DFT results

We ran r2SCAN+D3(BJ) on CsI2 (cesium iodide) [C2/m] (+1% biaxial strain parallel to (100)) and found that its average electronic part of the relative permittivity is 3.982 and its static refractive index n(0) averaged over directions is 1.996. We ran DFT (PBEsol) on MgCdZn3SSe4 [Cm] and found that its average electronic part of the relative permittivity is 6.606 and its static refractive index n(0) averaged over directions is 2.570. When Cs2AlGaF8 (cesium aluminum gallium fluoride) [I4/mmm] is calculated with AK13, the average electronic part of the relative permittivity is 2.061, the static refractive index n(0) averaged over directions is 1.435 and the double refraction (ne − no) is -0.016. When CsRb5OTe2 [Cm] is calculated with r2SCAN meta-GGA, the average electronic part of the relative permittivity is 3.768 and the static refractive index n(0) averaged over directions is 1.941. We ran DFT (PBEsol) on BaPb3S4 [Cmmm] (+1.6% uniaxial strain along [010]) (remark: doubtful) and found that its average electronic part of the relative permittivity is 11.90 and its static refractive index n(0) averaged over directions is 3.450. When In3Al2P5 (indium aluminum phosphide) [I-4m2] (+2% biaxial strain parallel to (001)) is calculated with DFT (PBEsol) (remark: doubtful), the average electronic part of the relative permittivity is 10.07 and the static refractive index n(0) averaged over directions is 3.173. When Zn2AlBiO6 (zinc aluminum bismuth oxide) [R3] is calculated with DFT-LDA (remark: doubtful), the average electronic part of the relative permittivity is 5.506 and the static refractive index n(0) averaged over directions is 2.347. We ran DFT (PBEsol) on K2Ba2BiSb (potassium barium bismuth antimonide) [P-4m2] (remark: doubtful) and found that its average electronic part of the relative permittivity is 6.549 and its static refractive index n(0) averaged over directions is 2.559. When CsNaOsO4 (cesium sodium osmium oxide) [I-4] is calculated with r2SCAN+D3(BJ)-ATM, the average electronic part of the relative permittivity is 2.454 and the static refractive index n(0) averaged over directions is 1.567. We ran DFT (PBEsol) on SrGeN2 [I-42d] and found that its average electronic part of the relative permittivity is 5.813, its static refractive index n(0) averaged over directions is 2.411 and its double refraction (ne − no) is -0.119. We ran DFT (PBEsol) on BeMg3S4 (beryllium magnesium sulfide) [P-43m] and found that its average electronic part of the relative permittivity is 4.460, its static refractive index n(0) averaged over directions is 2.112 and its double refraction (ne − no) is 0.000. When Cs2Na3LiSbAs [Pm] is calculated with r2SCAN+D3(BJ) (remark: doubtful), the average electronic part of the relative permittivity is 6.100 and the static refractive index n(0) averaged over directions is 2.470. We ran DFT (PBEsol) on Mg2SnGeAsP3 [P1] (remark: doubtful) and found that its average electronic part of the relative permittivity is 10.17 and its static refractive index n(0) averaged over directions is 3.190. When 2H-SiC [P63mc] (+6.75% shear strain between [11-20] and [1-100]) is calculated with PBEsol+D3(BJ), the average electronic part of the relative permittivity is 7.188 and the static refractive index n(0) averaged over directions is 2.681. As measured, unstrained SiC (2H, P63mc) has a refractive index of 2.6686 (at 500 nm). As measured, unstrained SiC (P63mc) has an electronic permittivity of 6.84 (along c, long-wavelength limit of Cauchy fit to measured indices). When Sr2Lu2Cu2Se3S3 [Cm] is calculated with DFT (PBEsol) (remark: doubtful), the average electronic part of the relative permittivity is 7.503 and the static refractive index n(0) averaged over directions is 2.739. We ran r2SCAN+D3(BJ) on Ba3Lu4O9 (barium lutetium oxide) [R3] and found that its average electronic part of the relative permittivity is 4.023, its static refractive index n(0) averaged over directions is 2.006 and its double refraction (ne − no) is 0.035. When hexagonal yttria [P-3m1] (+2.4% biaxial strain parallel to (0001)) is calculated with DFT-LDA, the average electronic part of the relative permittivity is 4.503, the static refractive index n(0) averaged over directions is 2.122 and the double refraction (ne − no) is -0.021. Experimentally, unstrained Y2O3 (Ia-3) has an electronic permittivity of 3.7 (square of refractive index) and a refractive index of 1.87 (at 5000 nm). We ran EV93 on BaHgSe2 [Amm2] (+2% uniaxial strain along [100]) and found that its average electronic part of the relative permittivity is 6.716 and its static refractive index n(0) averaged over directions is 2.592. When KPbSb (potassium lead antimonide) [P6_3mc] is calculated with DFT (PBEsol) (remark: doubtful), the average electronic part of the relative permittivity is 13.88, the mean κ_lat (T = 300 K) is 1.154 W m⁻¹ K⁻¹, the in-plane (⊥ c) lattice thermal conductivity at 300 K is 1.297 W m⁻¹ K⁻¹, the lattice contribution to the c-axis thermal conductivity at 300 K is 0.868 W m⁻¹ K⁻¹, the average κL at 300 K (isotopically pure) is 1.156 W m⁻¹ K⁻¹ and the static refractive index n(0) averaged over directions is 3.725. We ran r2SCAN meta-GGA on CuMgZnAlS4 [I-4] and found that its average electronic part of the relative permittivity is 5.200, its static refractive index n(0) averaged over directions is 2.280 and its double refraction (ne − no) is -0.027. We ran GAM on CaCu2Se2 (calcium copper selenide) [P-3m1] (remark: doubtful) and found that its average electronic part of the relative permittivity is 8.344 and its static refractive index n(0) averaged over directions is 2.889. We ran r2SCAN+D3(BJ)-ATM on lithium metatitanate [Cmmm] and found that its average electronic part of the relative permittivity is 4.593 and its static refractive index n(0) averaged over directions is 2.143. We ran N12 on BeCd4S5 [I-4] (at 1 GPa) and found that its average electronic part of the relative permittivity is 5.657, its static refractive index n(0) averaged over directions is 2.378 and its double refraction (ne − no) is 0.010. We ran r2SCAN meta-GGA on K2PtSe2 (potassium platinum selenide) [Immm] and found that its average electronic part of the relative permittivity is 5.505 and its static refractive index n(0) averaged over directions is 2.346.